Simulation summary

[TM] triclinic MgBi4O8 (P-1, no. 2): absorption edge at α = 10 μm⁻¹ = 1.739 eV, spectral reflectance at 589 nm = 20.64 %, real refractive index (589 nm) = 2.501, 589 nm extinction coefficient = 0.591, real refractive index (193 nm) = 1.799, 193 nm extinction coefficient = 1.614
[HISS] trigonal Zr3Pd4In2 (P-3m1, no. 164), at 3 GPa: electronic density of states near the Fermi level (within about 0.2 eV) = 0.342 states/eV per atom
[r2SCAN meta-GGA] triclinic Ag2GeS3 (P1, no. 1): electronic density of states near the Fermi level (within about 0.4 eV) = 0.365 states/eV per atom
[r2SCAN meta-GGA] tetragonal LiFeO2 (I4_1/amd, no. 141), spins up-up-down-down: magnetic moment per atom = 0.00 Bohr magnetons per atom
[LDA (VWN)] trigonal MnSe (P-3m1, no. 164), +2% biaxial strain in the (0001) plane, other dimensions held: magnetic moment per atom = 0.00 Bohr magnetons per atom
[EV93] orthorhombic CS2 (Pbcn, no. 60), at 1.5 GPa (remark: doubtful): average electron effective mass = 1.33 m0
[MS-B86bl] orthorhombic Ti3SiO (Cmcm, no. 63) (remark: doubtful: it includes the strain energy of another functional's geometry): heat of formation = -1.44 eV atom⁻¹
[PBEsol+DMFT] V4FeSe4 (I4/m): largest local d moment surviving at long times in the paramagnet = 1.777 Bohr magnetons, max. instantaneous d moment = 2.229 Bohr magnetons
[PET-MAD-S 1.6 (machine-learned potential)] cubic ScPt2Zn (Fm-3m, no. 225): heat of formation = -1.00 eV atom⁻¹
[SOGGA] monoclinic ordered Sn0.375Ge0.625S (Cm, no. 8), Cm order with 38% unlike pairs (remark: doubtful: it includes the strain energy of another functional's geometry): ΔE relative to the Cm ordered structure (25% unlike pairs) = 0.011 meV per atom
[DFT-LDA] C12H12N2S2 (P-1): calculated lowest direct band-gap energy E_dir = 2.538 eV
[HSE06+D3(BJ)] trigonal ZrPt2SSe5 (P3m1, no. 156), on the lattice of VPt2SSe5: calculated band gap Eg = 0.00 eV
[HISS+SOC] tetragonal YPt2B2C (I4/mmm, no. 139), -2% uniaxial strain along [001]: calculated band gap Eg = 0.00 eV; vs measured: unstrained YPt2B2C (LuNi2B2C type, I4/mmm): band gap 0 eV (a metal, no gap)
[HSE06 hybrid DFT] rutile TaO2 (P4_2/mnm, no. 136), +2.25% uniaxial strain along [100]: electronic density of states near the Fermi level (within about 0.2 eV) = 0.190 states/eV per atom
[PBEsol+DMFT] trigonal Co2Cu7 (P-31m, no. 162), on the lattice of Co2Pt7: largest local d moment surviving at long times in the paramagnet = 1.722 Bohr magnetons, max. instantaneous d moment = 1.900 Bohr magnetons
[GLLB-SC] tetragonal Cu2ZnO4 (I4_1/a, no. 88): calculated lowest direct band-gap energy E_dir = 1.316 eV
[BEEF-vdW] cubic YGaO3 (Pm-3m, no. 221): lowest optical phonon frequency at Γ (imaginary shown as negative) = -170.7 cm⁻¹
[DFT (PBEsol)] monoclinic FeCoPt4 (P2_1/m, no. 11): calculated band gap Eg = 0.00 eV
[r2SCAN meta-GGA] tetragonal Mn2RuGaN (P4/mmm, no. 123): electronic density of states near the Fermi level (within about 0.2 eV) = 0.742 states/eV per atom, near-EF spin polarization = -21.47 %, maximum local spin moment = 3.360 Bohr magnetons
[PBE0] tetragonal BeCN2 (I-42d, no. 122): calculated lowest direct band-gap energy E_dir = 6.676 eV
[PET-OMat-S (machine-learned potential)] Ti2CoZn (P4/mmm): Hill-averaged shear modulus GH = 34.23 GPa, Young's modulus (Voigt–Reuss–Hill average) = 94.60 GPa, elastic modulus C11 = 171.1 GPa, elastic modulus C12 = 121.3 GPa, elastic modulus C13 = 116.7 GPa, elastic modulus C33 = 154.7 GPa
[GFN1-xTB (tight binding)] Ti4GaC3 MAX phase, +2% biaxial strain in the (0001) plane: cell volume per atom = 11.6 A^3/atom
[DFT (PBEsol)] orthorhombic UCdO4 (Cmmm, no. 65), +1.6% uniaxial strain along [001]: low-frequency dielectric constant = 15.7
[HSEsol] Sr2HfSe4 (I4/mmm), on the lattice of Ba2HfSe4: calculated band gap Eg = 1.03 eV
[TPSSh] orthorhombic ordered In0.6Ga0.4P0.4As0.6 (Imm2, no. 44), -3.6% biaxial strain in the (010) plane: calculated lowest direct band-gap energy E_dir = 0.835 eV
[HSE06+D3(BJ)] monoclinic NbSn2PtSe8 (P2/m, no. 10), on the lattice of NbSn2PtS8 (remark: doubtful: the run may have ended in a false, metastable or unconverged electronic or spin state): electronic density of states near the Fermi level (within about 0.4 eV) = 0.157 states/eV per atom
[rVV10] ScOCl (C2/m): average electron effective mass = 3.40 m0
[HSE06 hybrid DFT] rhombohedral Ga4In3P5As2 (R3m, no. 160), +3% biaxial strain in the (0001) plane, other dimensions held: calculated band gap Eg = 0.76 eV
[DFT (PBEsol)] cubic Li2RhGa (F-43m, no. 216), -1.2% biaxial strain in the (001) plane: cell volume per atom = 13.0 A^3/atom; vs measured: unstrained Li2RhGa (F-43m): volume 13.72 Å³/atom (diffraction)
[PBE0] rhombohedral Sr3Bi2O8 (R-3m, no. 166), on the lattice of Sr3V2O8: calculated band gap Eg = 3.73 eV
[HSE06 hybrid DFT] tetragonal Ti2Nb2MoNi (P4mm, no. 99), +3% biaxial strain in the (110) plane: electronic density of states near the Fermi level (within about 0.2 eV) = 0.767 states/eV per atom
[TM] rhombohedral MoAu3 (R-3m, no. 166): average electron speed at the Fermi level = 5.226 10⁵ m/s